First-principles data

Calculations on HfZr3O8 (Pmmm) with PBEsol yield a me* of 0.77 m0. Calculations on Cu (No. 139) with GFN1-xTB (tight binding) yield a V/N of 14 Å3/atom. Experimentally, Cu (Fm-3m) has a volume of 11.58 Å³/atom (diffraction). Calculations on Al3As2Sb (No. 156) with r2SCAN (remark: without LO-TO splitting) yield a highest Γ-point phonon frequency of 372 cm^-1. With PBEsol, we obtain for InGaAlN3 (P3m1) (remark: without LO-TO splitting) a highest Γ-point phonon frequency of 741 cm^-1. Calculations on MgSiP2 (Pna21) with MACE-MPA-0 (machine-learned potential) yield a formation energy per atom of -0.4 eV/atom. With SCAN, we obtain for Li2SrTaNbO7 (Cmmm) a theoretical electronic band gap of 2.3 eV. With PBE+D3(BJ), we obtain for MgSeO (No. 146) a formation energy per atom of -1.4 eV/atom. With r2SCAN+D3(BJ), we obtain for an isolated sheet of ordered BiSbTe1.5Se1.5 (both in-plane lattice constants changed by -0.8%) an electron affinity (EA) of 4.7 eV. Calculations on CdSO3 (No. 11) with r2SCAN yield a formation energy per atom of -1.3 eV/atom. With PET-OMAD-S (machine-learned potential), we obtain for hexagonal Na3Sb (+1.6% equibiaxial strain in (0001)) (remark: without LO-TO splitting) a highest Γ-point phonon frequency of 196 cm^-1. Calculations on Ti3CN2 (C2/c) with PBE yield an electronic density of states near the Fermi level (within about 0.4 eV) of 0.345 states/eV per atom. Calculations on NbPCl (P-6m2) with r2SCAN yield a theoretical electronic band gap of 0.0 eV. Calculations on AlGaInP3 (No. 156) (+2% equibiaxial strain in (0001)) with GFN1-xTB (tight binding) yield a V/N of 24 Å3/atom. With PET-OMAD-S (machine-learned potential), we obtain for ordered Nb0.5Ta0.5C (No. 160) a bulk modulus K of 220 GPa. Calculations on H2O (No. 102) with rev-vdW-DF2 yield a theoretical smallest valence-to-conduction band gap at the same k-point of 5.527 eV. Experimentally, H2O (ice, P63/mmc) has an optical gap of 7.4 eV (ultraviolet absorption edge). Calculations on ZrTiN2 (R-3m) (on the lattice of ZrMoN2) with PBE yield an electronic density of states near the Fermi level (within about 0.2 eV) of 0.412 states/eV per atom and a Fermi-surface average of vF of 6.300 10⁵ m/s. With Stillinger-Weber (force field), we obtain for wurtzite CdSe (No. 186) (initial space group Cmc21) a V/N of 28 Å3/atom. Experimentally, it has a volume of 28.05 Å³/atom (diffraction). Calculations on Cr3AsO7 (No. 160) with PBE+U yield a formation energy per atom of -1.9 eV/atom. With HSE06@PBE, we obtain for ordered Mg0.25Cd0.25Zn0.5O (No. 156) (-1% equibiaxial strain in (0001)) a theoretical electronic band gap of 1.8 eV. Calculations on ordered Zr0.5Ti0.5Si (No. 26) with LDA yield an electronic density of states near the Fermi level (within about 0.2 eV) of 0.311 states/eV per atom. With PBE, we obtain for CuPt-ordered InGaAs2 (R3m) (+1.5% biaxial strain in the (0001) plane) a V/N of 28 Å3/atom. Calculations on ordered Hg0.5Zn0.5Se (No. 156) with PBE0 yield a theoretical electronic band gap of 1.1 eV. With rSCAN, we obtain for NiPdAs (No. 189) (uniaxial [11-20] strain of +3.6%) an electronic density of states near the Fermi level (within about 0.2 eV) of 0.630 states/eV per atom. Calculations on ordered MgSn0.5Si0.5N2 (No. 82) (+1.5% equibiaxial strain in (100)) with MACE-MPA-0+D3(BJ) (machine-learned potential) yield a V/N of 12 Å3/atom. With MACE-MPA-0 (machine-learned potential), we obtain for TiSnAs2Te2 (Imm2) a V/N of 25 Å3/atom. With AM05, we obtain for Ta3C2 (No. 194) (remark: doubtful: it includes the strain energy of another functional's geometry) a formation energy per atom of -0.4 eV/atom. Calculations on hexagonal GaP ([0001]–[11-20] shear strain: +1.8%) with GW (G₀W₀@PBEsol) yield a theoretical electronic band gap of 2.1 eV. Measurements on GaP (P63mc) find a band gap of 2.19 eV (nanostructure, film, 10 K, photoluminescence excitation). With MACE-MPA-0 (machine-learned potential), we obtain for SnWO5 (Pmn21) a Voigt–Reuss–Hill shear modulus of 59.68 GPa, a Young's modulus (Voigt–Reuss–Hill average) of 158.8 GPa, an isotropic Poisson ratio (VRH) of 0.330, a polycrystalline P-wave velocity of 6.137 km/s, a vt (polycrystal) of 3.090 km/s and a Debye temperature (elastic) of 422.9 K. With PBE, we obtain for RhPd3 (No. 221) a V/N of 15 Å3/atom. With SCAN, we obtain for AuPtTi2 (No. 123) (keeping the Ti2PtCu lattice) (remark: doubtful) a Fermi-surface average of vF of 3.477 10⁵ m/s. With PBE+D3(BJ), we obtain for GaS (No. 186) ([1-100]–[11-20] shear strain: +2.25%) a lowest ω_opt(Γ) (< 0 if imaginary) of 15.21 cm^-1, an average ε∞ of 6.540 and a directionally averaged long-wavelength refractive index of 2.557. In the lab, unstrained GaS (P63/mmc) shows a refractive index of 2.715 (at 633 nm). In the lab, unstrained GaS (hexagonal, P63/mmc) shows an electronic permittivity of 6.7 (in the basal plane). With PBE, we obtain for InAl2N3 (No. 71) a bulk modulus K of 210 GPa.